Simulation summary

compound & symmetry & case & observed & functional & remark & result \\
\hline
Ba₂ZrNbO₆ & Fm3̄m, #225 & - & - & AM05 & doubtful: it includes the strain energy of another functional's geometry & heat of formation -3.0 eV per atom \\
CsCu₃S₂ & P3̄m1, #164 & - & - & r²SCAN & - & mean atomic volume 27 A^3/atom \\
siegenite (CoNi₂S₄) & - & -1% equibiaxial strain in (100) & - & PET-MAD-S 1.6 (machine-learned potential) & - & mean atomic volume 14 A^3/atom \\
PtRh₂Ni₃Al₆ & Pmm2, #25 & +1.5% equibiaxial strain in (100) & - & GGA-PBEsol & - & electronic DOS in a window of about ±0.4 eV centered on the Fermi energy 0.423 states/eV per atom; strain energy E_s 3.886 meV per atom; average in-plane stress (σ_xx + σ_yy)/2 (tensile > 0) 3.446 GPa \\
Ge₇Si & Pmm2, #25 & +1.5% equibiaxial strain in (100) & - & PET-MAD-S 1.6 (machine-learned potential) & without LO-TO splitting & maximum zone-center phonon frequency (no LO-TO splitting) 374 cm⁻¹ \\
SbGaN₂ & P3m1, #156 & - & - & HSE & - & computed bandgap 0.4 eV \\
WS2 & - & sheet, -0.5% uniaxial strain along a shortest lattice vector & - & HSE & - & computed min. direct gap 2.326 eV \\
Ga₂TeSe & P6̄m2, #187 & uniaxially strained by -3% along [11̄00] & GaTe0.5Se0.5 (alloy, monoclinic, C2/m): band gap 1.8 eV (nanostructure, photoluminescence) & PBE+D3(BJ) & - & computed bandgap 0.3 eV \\
tin(IV) sulfide & - & nanosheet, both in-plane lattice constants changed by +3% & - & PBEsol+D3(BJ) & - & computed min. direct gap 1.747 eV \\
Nb₂PtNiSi₂ & P2₁/m, #11 & - & - & GGA-PBE & - & computed bandgap 0.0 eV \\
Mg2Zn & I4/mmm & - & - & GGA-PBEsol & - & electronic DOS in a window of about ±0.2 eV centered on the Fermi energy 0.327 states/eV per atom; average v_F 11.65 10⁵ m/s \\
SnZnO₂ & P4mm, #99 & - & - & r2SCAN+rVV10 & - & electron effective mass 0.50 m₀ \\
In₂AsP & P4̄m2, #115 & - & - & PET-OMAD-S (machine-learned potential) & - & mean atomic volume 27 A^3/atom \\
trigonal K₃NaSe₂O₈ & - & uniaxially strained by -1.5% along [11̄00] & unstrained K3NaSe2O8 (P-3m1): volume 16.29 Å³/atom (diffraction) & MACE-MPA-0 (machine-learned potential) & - & mean atomic volume 17 A^3/atom \\
SiGe & P6̄m2, #187 & - & - & GFN1-xTB (tight binding) & - & mean atomic volume 23 A^3/atom \\
LuYAl2O6 & P4/mmm & - & - & r²SCAN & - & directionally averaged hole effective mass (harmonic mean) 0.750 m₀ \\
WSSe & - & nanosheet, both in-plane lattice constants changed by -1.5% & - & GGA-PBE & - & strain energy E_s 7.223 meV per atom; average in-plane stress (tensile positive) -2.552 N/m \\
Pd₃PtGe₂Ga₂ & Pm, #6 & - & - & GGA-PBEsol & - & mean Ga-site bond distance (CN = 8) 2.641 Å \\
β-cobalt metal & - & - & bulk modulus 187 GPa (fcc) & DFT-LDA & - & bulk modulus 273 GPa \\
Co4B3 & C2/c & +1% uniaxial strain along [100] & - & PET-OMat-S (machine-learned potential) & - & mean atomic volume 8 A^3/atom \\
AlGa2N3 & Imm2 & +1.5% biaxial strain in the (001) plane, other dimensions held & AlGa2N3 (alloy, P63mc): band gap 4.09 eV (film, photoluminescence peak) & GGA-PBEsol & - & computed min. direct gap 2.232 eV \\
TiMoCo₆ & P6̄m2, #187 & +2.4% equibiaxial strain in (0001) & - & GGA-PBEsol & - & mean atomic volume 11 A^3/atom \\
CeScSi-type GdTiGe & - & -1% equibiaxial strain in (001) & unstrained GdTiGe (I4/mmm): saturation moment per atom 2.333 μB (polycrystal, 10 K, saturation magnetisation) & GGA-PBEsol & - & net magnetization 2.8 μB/atom \\
Cd₂ZnSe₃ & P3m1, #156 & +1.5% equibiaxial strain in (112̄0) & unstrained Cd2ZnSe3 (alloy, P63mc): band gap 1.99 eV (295 K, photoluminescence) & GGA-PBE & - & computed bandgap 0.5 eV \\
orthorhombic germanium(II) sulfide & - & - & a = 10.481, b = 3.646, c = 4.299 Å (diffraction, on the paper's own axes), density 4.2 g/cm³ (orthorhombic, B16 type) & rev-vdW-DF2 & - & cell length a 10.56 Å; unit-cell edge length b 3.685 Å; lattice parameter c 4.278 Å; theoretical density 4.175 g/cm^3; average nearest-neighbour interatomic distance 2.461 Å; shortest Ge–X distance (X any atom) 2.461 Å \\
Sn₃Ge₄Te₇ & C2/m, #12 & +3% equibiaxial strain in (010) & - & PET-MAD-S 1.6 (machine-learned potential) & - & mean atomic volume 30 A^3/atom \\
Sb₂SeTe₂ & - & nanosheet, uniaxially strained by +1% along a shortest lattice vector & - & GGA-PBE & - & strain energy E_s 0.564 meV per atom; uniaxial membrane stress (negative in compression) 0.602 N/m \\
InGa₃Se₄ & P3m1, #156 & - & - & optB86b-vdW & - & directionally averaged hole effective mass (harmonic mean) 0.156 m₀ \\
C₃Si & P4̄m2, #115 & +2% equibiaxial strain in (001) & - & RPBE & - & lowest optical phonon frequency at Γ (imaginary shown as negative) 470.2 cm⁻¹; ε_∞ (isotropic average) 7.205 \\
PdPtF₆ & R3̄, #148 & - & - & revPBE & - & computed bandgap 0.0 eV \\
SmCuGa₃ & I4̄m2, #119 & - & - & GGA-PBE & - & electronic DOS in a window of about ±0.2 eV centered on the Fermi energy 1.797 states/eV per atom; spin polarization near E_F 80.87 %; highest spin moment of any atom 5.420 Bohr magnetons \\
Sn₃GeSSe₇ & - & nanosheet, both in-plane lattice constants changed by -1% & - & HSE06+D3(BJ) & - & computed bandgap 1.1 eV \\